crystal	symmetry	case	theory	remark	result	measured
ordered Sc0.75Al0.25N	Cmmm	+1.6% biaxial strain in the (001) plane, other dimensions held	HSEsol	-	calculated minimum vertical band gap 1.306 eV	-
YSc2In2N5	Imm2	+1.6% biaxial strain in the (001) plane	PBE	-	energy relative to the unstrained structure 7.325 meV/atom; average of the two in-plane principal stresses (tension taken as positive) 5.562 GPa	-
Cs2PbSe3	C2/m	on the lattice of Cs2SnSe3	LDA	-	calculated minimum vertical band gap 1.005 eV	-
ordered NiGe0.25Si0.75	R3	-0.5% biaxial strain in the (11-20) plane	PBEsol	-	DOS near E_F (about ±0.2 eV) 0.335 states/eV per atom; energy relative to the unstrained structure 0.480 meV/atom; average of the two in-plane principal stresses (tension taken as positive) -1.307 GPa	-
K2PtC2	P-3m1	-2% biaxial strain in the (0001) plane	PBEsol	-	mean atomic volume 22.5 Å³ per atom	-
YZn2	Fd-3m	-	r²SCAN	-	ΔE_f -0.39 eV atom⁻¹	YZn2 (Imma): formation enthalpy -143.8 kJ/mol (powder, 298 K, zinc vapour pressure by dew point)
Ba3ZrSn2O9	P4/mmm	-	rigid-ion Morse (force field)	without LO-TO splitting	highest optical phonon frequency at Γ 863 cm⁻¹	-
CoNi3Al4	R3	-	BLYP	-	ΔE_f -0.59 eV atom⁻¹	-
rutile magnesium difluoride	P42/mnm	started as Pnnm	SevenNet-l3i5 (machine-learned potential)	-	mean atomic volume 11.3 Å³ per atom	volume 10.88 Å³/atom (diffraction)
Zn5C2Te	P-62m	-1% biaxial strain in the (0001) plane	MACE-MPA-0+D3(BJ) (machine-learned potential)	-	mean atomic volume 16.4 Å³ per atom	-
W2Mo2SeTe7	Pm	-	optB88-vdW	doubtful: it includes the strain energy of another functional's geometry	ΔE_f -0.10 eV atom⁻¹	-
In3Ga3As4Sb2	P3m1	-	PBEsol	-	ΔE_f -0.15 eV atom⁻¹	-